Simulation summary

crystal	space group	case	theory	result	experiment
monoclinic Bi1 Li2 O6 Ta1	No. 13	-	r²SCAN+rVV10	formation energy -2.16 eV atom⁻¹	-
monoclinic Nb10 O23	No. 12	(10-2) face	r2SCAN	electron work function 4.67 eV	-
trigonal O1 Ti6	No. 163	-	r2SCAN	atomic volume 15.2 Å³/atom	volume 15.49 Å³/atom (diffraction)
monoclinic Fe7 Mn2 Si3	No. 11	(20-1) face	r2SCAN	electron work function 4.49 eV	-